DFT results

r2SCAN+D3(BJ) run on ZrSnS4 (P2/m) finished: atomic volume = 23 Å3/atom
DFT (PBEsol) run on KNaSn2Cl6 (R3) finished: low-frequency dielectric constant = 18
r2SCAN+D3(BJ) run on In₂SiGeO₇ (P2₁) (remark: doubtful: the cell and its end members may not have kept one structure) finished: mixing enthalpy with respect to P21/c In₂Si₂O₇ and P21/c In₂Ge₂O₇ = 5.589 meV/atom
r2SCAN+rVV10 run on Sn₂Te₂S (C2/m) finished: atomic volume = 29 Å3/atom
DFT-LDA run on InNaRb₂F₆ (I4/m) finished: CBM effective mass = 0.54 mₑ
DFT (PBEsol) run on ordered Cs₀.₂Rb₀.₈I (Immm) finished: atomic volume = 50 Å3/atom
r2SCAN+D3(BJ) run on ZrGa₂ZnN₄ (I4̄) finished: CBM effective mass = 0.40 mₑ
rVV10 run on NbNiTe (P3m1), lattice fixed to that of NiSbTe finished: magnetization M = 0.3 μB/atom
DFT-LDA run on FeAu3 (Pmmn), on the lattice of TaAu3 finished: theoretical electronic band gap = 0.0 eV
DFT-LDA run on fluorite-type Al₂Pt finished: atomic volume = 17 Å3/atom; vs experimental value: volume = 17.20 Å³/atom (diffraction)
TASK run on ZnAg₂SiS₂Se₂ (C2) finished: reciprocal of the direction-averaged inverse hole effective mass = 1.121 mₑ
TM run on AgSO₄ (P1̄), (010) plane strained biaxially by -1.5% finished: density of states within about 0.4 eV of the Fermi energy = 0.322 states/eV per atom
DFT (PBEsol) run on PbSrNa₂Cl₆ (R3) (remark: without LO-TO splitting) finished: highest optical phonon frequency at Γ = 221 cm-1
optPBE-vdW run on ordered Ge₀.₂₅Si₀.₇₅ (P2/m) finished: atomic volume = 21 Å3/atom
HSE06 hybrid DFT run on MgSc2Pd3 (P4/mmm) (remark: doubtful) finished: density of states within about 0.2 eV of the Fermi energy = 0.439 states/eV per atom
HSE06 hybrid DFT run on GaNiRuSc (F4̄3m) finished: C44 = 93.63 GPa, ν (Hill average) = 0.276, speed of sound (longitudinal, polycrystalline) = 5.929 km/s, polycrystalline shear wave velocity = 3.297 km/s, ΘD (elastic) = 452.6 K